DFT results

compound & symmetry & case & method & remark & result & measured \\
\hline
stannite-type Cu$_2$HgSiTe$_4$ & - & Sb replacing Hg, 1 in 4 & B3LYP & doubtful & net spin magnetic moment per cell 0.000 μ_B; maximum atom-resolved spin moment 0.000 μ_B & - \\
AlIn2Ga3Sb6 & P31m & - & PBE+D4 & - & heat of formation -0.07 eV per atom & - \\
orthorhombic ZrPtSi$_2$ (100) surface & Pmn2$_1$ & 8.1 Å film & WC & - & electron work function 4.03 eV & - \\
rhombohedral ordered W$_{0.5}$Mo$_{0.5}$N & R3 & - & DFT-PBE & doubtful: it includes the strain energy of another functional's geometry & heat of formation -0.49 eV per atom & - \\
CdZnSSe & R3m & - & HSE06@PBE & - & calculated lowest direct bandgap 1.387 eV & Cd0.5Zn0.5S0.5Se0.5 (wurtzite, P63mc): band gap = 2.43 eV (film, 300 K, optical transmission) \\
rutile GeO2 & P42/mnm & (100) surface, 13.3 Å film & DFT (LDA) & - & EA 6.70 eV & - \\
In & Im-3m & (110) surface, 10.5 Å film & DFT (LDA) & doubtful & DOS within ~0.2 eV of E$_F$ 0.508 states/eV per atom & - \\
monoclinic Sn$_2$In$_2$Se$_5$ & Cm & - & revPBE & - & DOS within ~0.4 eV of E$_F$ 0.269 states/eV per atom & - \\
alpha-LaC$_2$ (001) surface & - & 13.1 Å film & PBE+rVV10L & - & DOS within ~0.2 eV of E$_F$ 0.339 states/eV per atom & - \\
tetragonal Zr$_3$CN$_2$ & I4/mmm & O replacing N, 25% O & DFT-PBEsol & - & DOS within ~0.4 eV of E$_F$ 0.279 states/eV per atom & - \\
SiO2 & - & (0001) film, about 9 Å thick, with S for the outermost O & DFT-PBEsol & - & E$_{vac}$ − E$_{VBM}$ 7.14 eV & - \\
orthorhombic ordered Hf$_{0.25}$Zr$_{0.75}$O$_2$ & Amm2 & - & PBE+U & - & average electron effective mass 0.83 m₀ & - \\
ZrO2 & P42/nmc & (100) surface, 9.0 Å film & HSE06@PBE & - & calculated lowest direct bandgap 4.980 eV & ZrO2 (tetragonal, P42/nmc): smallest direct gap = 5.87 eV (film, nanostructure, 5 nm layers in Al2O3 nanolaminate, Al2O3 absorption subtracted, optical transmission and reflection) \\
layered hexagonal AlN (10$\bar{1}$0) surface & - & 11.5 Å film & PBE+D3 & - & E$_{vac}$ − E$_{VBM}$ 4.64 eV & AlN (P63mc): ionisation energy = 9.5 eV (air-exposed epitaxial film, unchanged after sputter and anneal, synchrotron ARUPS) \\
hexagonal Li$_4$Sr & P6$_3$/mmc & neutral vacancy on the Sr sublattice, 30-atom cell, Li-rich & DFT-PBE & - & defect formation enthalpy ΔH$_f$ 1.40 eV & - \\
C & R-3 & (10-11) surface, 7.1 Å film, hydrogen-capped & DFT-r2SCAN & - & distance between the slab's top and bottom atomic planes, not counting H 6.255 angstrom; minimum interatomic distance excluding H atoms 1.455 angstrom & - \\
CrPb2O5 & C2/m & neutral Cr-on-Pb antisite (5-fold site), 32-atom cell & DFT-PBEsol & doubtful: it relaxed to a cell whose proportions differ from the given one's by over 8% & net spin magnetic moment per cell 4 μ_B; maximum atom-resolved spin moment 2.310 μ_B & - \\
NaNbSeS & P-6m2 & (11-20) surface, 3.4 Å film & DFT (LDA) & - & average distance from each atom to its closest neighbor 2.539 angstrom; film thickness measured between the outermost atomic centers 2.085 angstrom; minimum interatomic distance 2.412 angstrom & - \\
NbTi3O8 & Cmmm & - & DFT-PBEsol & - & DOS within ~0.4 eV of E$_F$ 0.480 states/eV per atom & - \\
Zn2SSe & P63mc & (10-10) surface, 10.1 Å film & DFT (LDA) & - & E$_{vac}$ − E$_{VBM}$ 5.59 eV & - \\
MgZnO2 & R-3m & (11-20) surface, 9.0 Å film & DFT-PBEsol & - & EA 3.73 eV & - \\
monoclinic ordered Hf$_{0.5}$Zr$_{0.5}$O$_2$ & P2$_1$/c & neutral vacancy on the O sublattice (next to 1 Hf and 2 Zr), 36-atom cell, from the pure elements & SevenNet-0 (machine-learned potential) & - & defect formation enthalpy ΔH$_f$ 6.28 eV & - \\
cubic ordered Sn$_{0.375}$Si$_{0.125}$Ge$_{0.5}$ & P$\bar{4}$3m & - & DFT (LDA) & - & atomic volume 25.8 Å3/atom & - \\
Co & - & (001) film, about 9 Å thick, with Cu for the outermost Co & DFT-PBEsol & - & DOS within ~0.2 eV of E$_F$ 1.037 states/eV per atom; spin polarization near the Fermi level -68.77 %; maximum atom-resolved spin moment 1.582 μ_B & - \\
rhombohedral ordered Sn$_{1.5}$Ge$_{1.5}$N$_4$ & R3 & C replacing N (next to 3 Ge), 1 in 16 & DFT-PBE & - & net spin magnetic moment per cell 1 μ_B; maximum atom-resolved spin moment 0.236 μ_B & - \\
fcc Al & - & substitutional Sn atom, 1 in 27 & AM05 & doubtful & substitutional energy 0.86 eV & - \\
Bi1 Ge1 Sb1 Te4 & #160 & - & DFT (LDA) & without LO-TO splitting & maximum zone-center phonon frequency (no LO-TO splitting) 173 1/cm & - \\
trigonal GaBN$_2$ (11$\bar{2}$0) surface & P3m1 & 7.2 Å film & DFT-PBEsol & - & E$_{vac}$ − E$_{VBM}$ 5.27 eV & - \\
Gd4LuSc3O12 & P-1 & - & SevenNet-l3i5 (machine-learned potential) & - & heat of formation -3.51 eV per atom & - \\
SnGeO4 & I-4m2 & (100) surface, 7.8 Å film & RPBE & - & EA 4.85 eV & - \\
1T-PtSe$_2$ & - & nanosheet, 3 layers & DFT (LDA) & doubtful & DOS within ~0.2 eV of E$_F$ 0.186 states/eV per atom & - \\
ZnSnI$_4$Br$_2$ & - & nanosheet & rSCAN & - & EA 5.17 eV & - \\